DFT results

compound & space group & system & functional & remark & result & expt. \\
\hline
rock salt SrSe & - & - & LDA & - & volume 28.9 Å³/atom & volume = 30.23 Å³/atom (diffraction) \\
ordered Sc0.5Ga0.5N & P3m1, #156 & - & revTPSS & - & volume 13.1 Å³/atom & - \\
ordered ZnSe0.5Te0.5 & P-4m2, #115 & at 2 gigapascals & PBEsol & without LO-TO splitting & highest zone-center phonon 210 cm-1 & - \\
B2 TaMo & - & - & AM05 & - & density of states within about 0.2 eV of the Fermi level 0.590 states/eV per atom; mean Fermi velocity 7.958 10⁵ m/s & - \\
TiAl & P4/nmm, #129 & superlattice, 2/2 stacking & PBEsol & - & density 3.855 g/cm³; mean distance to the nearest neighbour 2.806 Å; lattice constant a 2.806 Å; lattice constant c 8.193 Å; mean distance from Al to its 12 nearest neighbours 2.834 Å; mean distance from Ti to its 12 nearest neighbours 2.838 Å & TiAl (P4/mmm): density = 3.91 g/cm³ \\
NaMgAs & P4/nmm, #129 & +1% (001) biaxial strain & TASK & - & hole mass (harmonic mean over directions) 0.514 m_e & - \\
MgGeN2 & P3m1, #156 & +1.5% (0001) biaxial strain & AM05 & - & energy relative to the unstrained cell 4.690 meV/atom; mean in-plane stress, positive in tension 4.049 GPa & - \\
hcp Li & P63/mmc, #194 & - & PBEsol & - & elastic Debye temperature 390.6 K & Debye temperature = 355 K (hcp, calorimetric, low-temperature limit) \\
Ni3Ti2S2 & R-3m, #166 & cell parameters taken from Ni3Sn2S2 & PBE & - & magnetic moment 0.28 μB/atom & - \\
ordered ZnS0.5Se0.5 & P-4m2, #115 & -2% (001) biaxial strain & PBE & - & volume 22.0 Å³/atom & - \\
Cd2ZnS3 & Imm2, #44 & - & PBEsol & - & lattice constant a 3.987 Å; lattice constant b 12.03 Å; lattice constant c 5.700 Å; density 4.693 g/cm³; mean distance to the nearest neighbour 2.390 Å & - \\
ZnSe & - & (001) plane strained biaxially by +1.5%, remaining dimensions unchanged & PBEsol & - & hole mass (harmonic mean over directions) 0.205 m_e; energy relative to the unstrained cell 3.939 meV/atom; mean in-plane stress, positive in tension 1.994 GPa & unstrained ZnSe (zincblende, F-43m): hole mass = 0.6 m_e \\
rock-salt MgSe & Fm-3m & at 6 GPa & HSE06 & - & calculated smallest direct gap 4.231 eV & MgSe (zinc blende, F-43m) at ambient pressure: band gap = 4.05 eV (300 K) \\
Zr2N2S & P-3m1, #164 & +2% (0001) biaxial strain & PBEsol & - & bulk modulus 150 GPa & - \\
TaVC & P3m1, #156 & - & PBE & - & formation energy -0.56 eV/atom & - \\
D022 TiAl3 & - & - & PBEsol & - & resistivity at 300 K 9.9 μΩ cm & TiAl3 (I4/mmm): resistivity = 20 μΩ cm (film, approximate value) \\
zinc blende TaN & - & - & PBEsol & - & volume 13.1 Å³/atom & TaN (P6/mmm): volume = 11.31 Å³/atom (diffraction) \\
rock-salt ZrN & Fm-3m & - & r2SCAN & - & resistivity at 300 K 14.7 μΩ cm & resistivity = 13.6 μΩ cm (rock-salt, bulk, approximate) \\
wurtzite AlN & P63mc & at 4.5 GPa & PBE & - & volume 10.4 Å³/atom & AlN (P63mc) at ambient pressure: volume = 10.43 Å³/atom (diffraction) \\
ZnTe & - & at 1 gigapascals & PET-MAD-S 1.6 (machine-learned potential) & - & volume 28.0 Å³/atom & ZnTe (F-43m) at ambient pressure: volume = 28.22 Å³/atom (diffraction) \\
AuAgZn2 & Fm-3m, #225 & - & PBEsol & - & lattice constant a 6.242 Å; density 11.89 g/cm³; mean distance to the nearest neighbour 2.703 Å & a = 6.294 Å (L2_1 Cu2MnAl type, slow cooled to room temperature) \\
HfIr3 & Pm-3m, #221 & -1.2% (001) biaxial strain & PBEsol & - & density 21.00 g/cm³; mean distance to the nearest neighbour 2.741 Å; shortest distance from Ir to its first shell of neighbours 2.741 Å; longest distance from Ir to its first shell of neighbours 2.776 Å; strain normal to the (001) plane 1.280 % & - \\
TiNiSn & F-43m & on the lattice of HfNiSn & PW91 & - & largest spin moment on one atom 0.000 μB & - \\
Na2Te & Fm-3m, #225 & - & PET-OMAD-S (machine-learned potential) & - & lowest optical phonon at the zone centre (negative if imaginary) 133.5 cm⁻¹ & - \\
ordered HgTe0.25Se0.75 & P-43m, #215 & - & PBEsol & - & bulk modulus 49 GPa & - \\
B1 PbSe & - & -1% uniaxial deformation along [001] & GFN1-xTB (tight binding) & - & volume 25.7 Å³/atom & unstrained PbSe (Fm-3m): volume = 28.71 Å³/atom (diffraction) \\
NbV & Pm-3m, #221 & - & r2SCAN & without LO-TO splitting & highest zone-center phonon 239 cm-1 & - \\
B2 ZrRu & Pm-3m, #221 & -3% (001) biaxial strain & PBE & - & volume 16.8 Å³/atom & unstrained ZrRu (Pm-3m): volume = 17.21 Å³/atom (diffraction) \\
ZnGeN2 & R3m, #160 & - & PBEsol & - & formation energy -0.14 eV/atom & - \\
alpha-Ti & - & at 6 gigapascals & r2SCAN & - & density of states within about 0.2 eV of the Fermi level 0.861 states/eV per atom; mean Fermi velocity 3.114 10⁵ m/s; Drude plasma energy (mean over directions) 4.070 eV; Drude plasma energy (in the basal plane) 4.002 eV; Drude plasma energy (along c) 4.204 eV; resistivity times mean free path, ρλ (mean over directions) 11.66 10⁻¹⁶ Ω m² & Ti (P63/mmc) at ambient pressure: plasma energy = 2.52 eV (Drude fit by eye to infrared optical constants) \\
ordered AlP0.25As0.75 & R3m, #160 & - & LAK & doubtful: it includes the strain energy of another functional's geometry & formation energy -0.62 eV/atom & - \\
β-brass (CuZn) & Pm-3m & -2% biaxial strain in the (111) plane & MACE-MPA-0 (machine-learned potential) & - & energy relative to the unstrained cell 8.584 meV/atom; mean in-plane stress, positive in tension -5.473 GPa & - \\